Compound & Symmetry & Case & Method & Remark & Result & experiment \\
\hline
AuNbTiHf & P4mm & - & HSEsol & - & calculated bandgap energy 0.00 eV & - \\
Au & Fm-3m & +3% uniaxial strain along [110] & WC & - & average volume per atom 17.3 Å^3/atom & unstrained Au (Fm-3m): volume 16.88 Å³/atom (293 K, diffraction) \\
ordered K1.5Na0.5ZnSe2 & Cm & - & GGA-PBEsol & - & bulk modulus B 25 GPa & - \\
SnMgPb2S4 & P2/m & - & PET-OMAD-S (machine-learned potential) & - & bulk modulus B 59 GPa & - \\
rock-salt tin selenide & - & +2.4% uniaxial deformation along [110], cell otherwise fixed & r²SCAN & - & energy difference ΔE with respect to the unstrained lattice 4.259 meV per atom; applied uniaxial stress (σ > 0 for tension) 2.094 GPa & - \\
TlKS2 & I4/mcm & - & GGA-PBEsol & - & Γ-point frequency of the computational cell's topmost phonon branch 298.1 cm⁻¹ & - \\
ordered PbHf0.5Ti0.5O3 & Imm2 & under 12 GPa pressure & SevenNet-l3i5+D3(BJ) (machine-learned potential) & without LO-TO splitting & ω_max(Γ) 855 cm⁻¹ & - \\
ordered In0.5Al0.5P0.75Sb0.25 & Amm2 & - & HSE & - & calculated bandgap energy 1.28 eV & - \\
Nb2Ba2O7 & C2/m & -1.5% [010] uniaxial strain & GGA-PBEsol & - & static dielectric constant ε0 8.5 & - \\
BiAs3S2Te4 & R3m & - & PET-OMat-S+D3(BJ) (machine-learned potential) & - & heat of formation -0.10 eV/atom & - \\
In2YCsCl6 & R3 & - & GGA-PBEsol & - & bulk modulus B 14 GPa & - \\
Hf4CN3 & I4/mmm & - & r2SCAN+rVV10+SOC & - & D(E) averaged from about 0.2 eV below to about 0.2 eV above EF 0.242 states/eV per atom & - \\
Rb4HCl3 & Cmmm & at 4 GPa & r²SCAN & without LO-TO splitting & ω_max(Γ) 625 cm⁻¹ & - \\
chalcopyrite LiInS2 & I-42d & - & HSE & - & average electron effective mass 0.31 m_e & - \\
In6Ir & P4/mmm & - & PET-OMAD-S (machine-learned potential) & without LO-TO splitting & ω_max(Γ) 168 cm⁻¹ & - \\
calcium magnesium oxide & P3121 & - & HSE & - & calculated bandgap energy 5.08 eV & - \\
ordered TaW0.5Mo0.5 & Fm-3m & - & PET-OMat-S (machine-learned potential) & without LO-TO splitting & ω_max(Γ) 214 cm⁻¹ & - \\
In3SbS2 & Immm & under 0.5 GPa pressure & r²SCAN & - & average volume per atom 24.3 Å^3/atom & - \\
ordered YIn0.5Al0.5N2 & P3m1 & - & HSE & - & calculated lowest direct bandgap 2.073 eV & - \\
Ga4WHf & F-43m & - & PET-OMat-S (machine-learned potential) & - & polycrystalline P-wave velocity 3.365 km/s; S-wave velocity of the polycrystalline material 0.620 km/s; Debye temperature derived from elastic moduli 83.66 K & - \\
phosphorus trifluoride & Ama2 & under 2 GPa pressure & r2SCAN+D3(BJ) & without LO-TO splitting & ω_max(Γ) 846 cm⁻¹ & - \\
Sc2CSb & P63/mmc & on the lattice of Ti2CSb & r²SCAN & - & softest optical mode frequency at q = 0 (negative if unstable) 90.69 cm⁻¹ & - \\
CaAgF4 & I4/mcm & - & r²SCAN & - & heat of formation -2.75 eV/atom & - \\
Ni3ZrSi2 & P6/mmm & - & HSE & doubtful; without LO-TO splitting & ω_max(Γ) 450 cm⁻¹ & - \\